Relaxed structures from a DFT study of γ-InSe (R3m) with Cl on 2% of the Se sites (3.4×10²⁰ cm⁻³); bulk layered crystal, periodic array of neutral dopants, site beside 3 In (in its layer's upper half, along z), at the undoped r2SCAN+rVV10 lattice

They can include metastable forms, forms that only their symmetry keeps from distorting, and reference structures, such as a clean host or a free molecule. Many lattices were held, and may come from another functional.

A doped cell (1 Cl, 50 In and 49 Se atoms), relaxed in r2SCAN+rVV10 on the undoped crystal's lattice:
100
Lattice="-10.048 -5.8012 8.4174 -10.048 5.8012 -8.4174 0 -11.6024 -8.4174" pbc="T T T"
In -10.047 -5.801 -14.061
Se -12.061 -6.964 -12.79
Se -8.038 -6.962 -12.792
Se -10.048 -3.481 -12.792
Se -16.086 -9.287 -9.716
Se -12.059 -9.286 -9.706
Se -8.038 -9.276 -9.712
Se -4.017 -9.286 -9.706
Se -14.072 -5.801 -9.706
Se -10.05 -5.802 -9.715
Se -6.027 -5.802 -9.715
Se -12.052 -2.324 -9.712
Se -8.038 -2.319 -9.715
Se -10.051 1.164 -9.706
In -14.073 -8.125 -8.444
In -10.05 -8.118 -8.442
In -6.027 -8.118 -8.442
In -12.055 -4.645 -8.442
In -8.038 -4.641 -8.448
In -10.044 -1.16 -8.442
In -8.038 -11.597 -5.661
In -14.07 -8.123 -5.652
In -10.049 -8.12 -5.654
In -6.028 -8.12 -5.654
In -2.007 -8.123 -5.652
In -12.056 -4.643 -5.654
In -8.038 -4.641 -5.66
In -4.02 -4.643 -5.654
In -14.062 -1.163 -5.661
In -10.046 -1.16 -5.654
In -6.031 -1.16 -5.654
In -8.038 2.324 -5.652
In -16.078 -11.602 -5.644
In -12.062 -11.596 -5.643
In -4.015 -11.596 -5.643
In -18.086 -8.123 -5.644
In -16.073 -4.648 -5.643
In -12.05 2.321 -5.643
Se -14.064 -12.765 -4.373
Se -10.034 -12.777 -4.369
Se -6.043 -12.777 -4.369
Se -16.077 -9.282 -4.375
Se -12.056 -9.279 -4.375
Se -8.038 -9.286 -4.384
Se -4.021 -9.279 -4.375
Se -18.086 -5.797 -4.373
Se -14.064 -5.801 -4.375
Se -10.046 -5.8 -4.382
Se -6.031 -5.8 -4.382
Se -2.013 -5.801 -4.375
Se -16.082 -2.301 -4.369
Se -12.062 -2.318 -4.384
Se -8.038 -2.323 -4.382
Se -4.015 -2.318 -4.384
Se -14.087 1.155 -4.369
Se -10.046 1.157 -4.375
Se -6.031 1.157 -4.375
Se -10.038 -15.089 -1.298
Se -12.053 -11.602 -1.289
Se -8.038 -11.605 -1.286
Se -14.072 -8.125 -1.294
Se -10.067 -8.13 -1.311
Se -6.01 -8.129 -1.311
Se -12.074 -4.653 -1.311
Se -4.003 -4.653 -1.311
Se -16.074 -4.637 -1.289
Se -8.038 -4.641 -1.322
Se -14.069 -1.159 -1.286
Se -2.007 -1.159 -1.286
Se -18.086 -1.149 -1.298
Se -10.045 -1.14 -1.311
Se -6.031 -1.14 -1.311
In -8.038 -6.975 -0.101
In -10.06 -3.474 -0.101
In -6.017 -3.474 -0.101
In -12.052 -13.926 -0.026
In -8.038 -13.928 -0.016
In -14.069 -10.446 -0.024
In -10.045 -10.442 -0.017
In -6.031 -10.442 -0.017
In -16.081 -6.962 -0.024
In -12.067 -6.967 -0.031
In -4.01 -6.967 -0.031
In -18.086 -3.474 -0.026
In -14.066 -3.478 -0.017
In -2.011 -3.478 -0.017
In -16.081 0.002 -0.016
In -12.059 -0.002 -0.017
In -8.038 0.011 -0.031
In -4.018 -0.002 -0.017
In -8.038 -7.118 2.684
In -10.184 -3.402 2.684
In -5.893 -3.402 2.684
In -10.051 -10.449 2.775
In -12.062 -6.964 2.757
In -14.075 -3.48 2.775
Cl -8.038 -4.641 3.799
Se -10.043 -8.102 4.049
Se -12.038 -4.646 4.049
In -10.044 -5.799 8.402
